ZnAu2Mg (Immm) | optB88-vdW | DOS near EF (about ±0.4 eV) 0.235 states/eV per atom
Ni2Pd3CoFe2 (R3m) | MACE-MPA-0 (machine-learned potential) | formation enthalpy 0.1 eV/atom
Mg4Pt2GaSi (P-6m2), neutral Pt-on-Ga antisite, 32-atom cell, from the pure elements | optB88-vdW (remark: doubtful: it includes the strain energy of another functional's geometry) | formation energy 0.9 eV
TiMoSn (I4/mmm), (110) surface, 6.7 Å film | SCAN+rVV10 (remark: doubtful: it includes the strain energy of another functional's geometry) | surface energy σ 1.9 J/m2
L12 Ni3Si | r²SCAN | unit-cell edge length a 3.465 Å | mass density 8.153 g cm⁻³ | average nearest-neighbor distance 2.450 Å | shortest interatomic distance 2.450 Å [experimental value: a = 3.507 Å (Cu3Au type), density = 7.9 g/cm³ (cubic)]
AuMoTi2 (Fm-3m), (110) surface, 4.5 Å thick layer | r²SCAN | E_vac − EF 4.4 eV
AlAg (C2/m) | PBEsol | volume 16 Å3/atom [experimental value: AlAg (R-3m): volume = 17.18 Å³/atom (diffraction)]
Al2In2PAs3 (Pmm2) | r²SCAN | unit-cell edge length a 4.128 Å | unit-cell edge length b 8.231 Å | unit-cell parameter c 5.844 Å
AgCNS (Pnnm), Se substituting for N, 1 in 8 | r2SCAN+D3(BJ) | computed largest Eg near the Fermi energy 1.137 eV | computed energy gap between occupied and unoccupied states 1.137 eV [experimental value: AgCNS (C2/c): band gap = 3.4 eV (powder, nanostructure, diffuse reflectance)]
ZrYP2 (R-3m), (10-10) surface, 8.8 Å thick layer | rMS-RPBEl (remark: doubtful: it includes the strain energy of another functional's geometry) | surface energy σ 1.7 J/m2
IrLi2Si3 (P63/mmc) | HSE06 (remark: doubtful: it includes the strain energy of another functional's geometry) | formation enthalpy -0.5 eV/atom
AlGa3In3As7 (P1), neutral As-on-In antisite defect (site 2 of 3), pure-element reservoirs, 28-atom supercell | PET-OMAD-S (machine-learned potential) | formation energy 1.5 eV
Au3Ag2In3 (P63/mcm), (10-11) surface, 11.0 Å film | r²SCAN | E_vac − EF 4.4 eV
PtMo2Se6 (C2/m) | r2SCAN+rVV10 | formation enthalpy -0.5 eV/atom
CaLaPdAg (Pm) | r²SCAN | computed band-gap energy 0.0 eV
Fe3As (P63/mmc) | HSE03 | total magnetic moment per atom 2.2 μB per atom
BiInMg (F-43m), (110) surface, 9.9 Å thick layer | SG4 | E_vac − EF 3.8 eV
YAlSi2 (P-3m1), (10-11) surface, 13.5 Å film | HSE06 (remark: doubtful: it includes the strain energy of another functional's geometry) | surface energy σ 1.5 J/m2
Hf5Pt3 (P63/mcm), neutral Hf interstitial, 32-atom cell | MS-PBEl | DOS near EF (about ±0.4 eV) 0.892 states/eV per atom
Sn3GeO4 (P1) | HSE06 (remark: doubtful: it includes the strain energy of another functional's geometry) | energy relative to the composition-weighted average of GeO and SnO in their Pca21 forms -6.661 meV/atom
Al5CuRh4 (P4/mmm), (110) surface, 8.4 Å thick layer | optB88-vdW | DOS near EF (about ±0.2 eV) 0.435 states/eV per atom
AuSb (R-3m), (11-20) surface, 8.2 Å thick layer | MVS | E_vac − EF 4.7 eV
Al5Ni3Co2 (C2/m) | HSE06 | DOS near EF (about ±0.4 eV) 0.387 states/eV per atom
Pd2AsTe, (11-20) film, about 8 Å thick, with S for the outermost Te | PBEsol | average nearest-neighbor distance 2.473 Å | out-of-plane distance between the outermost atoms 5.858 Å | dNN between a substituted site and the rest of the film 2.427 Å